compound  symmetry  system  theory  volume per atom [Å^3/atom]  measured
AlCr₂B  P6₃/mmc  +0.8% uniaxial strain along [11-20]  HSE  11.1  -
GaCu₃  Fm3̄m  -  LDA  11.6  -
δ-Al3Ni2  P-3m1  -3% uniaxial strain along [11-20]  MEAM (force field)  13.8  -
W₂VTiN₄  Pmm2  -  r²SCAN  9.6  -
H₂HgF₄  C2/m  -  HSE06+D3  11.9  -
Ga₂AgLiS₄  I4̄2m  -  PET-MAD-S 1.6 (machine-learned potential)  20.6  -
InSc₂MgN  P4/mmm  -  HSE  17.2  -
LaInO3  P63/mmc  -2.4% biaxial strain in the (0001) plane  r²SCAN  15.4  unstrained LaInO3 (Pnma): volume = 13.97 Å³/atom (295 K, diffraction)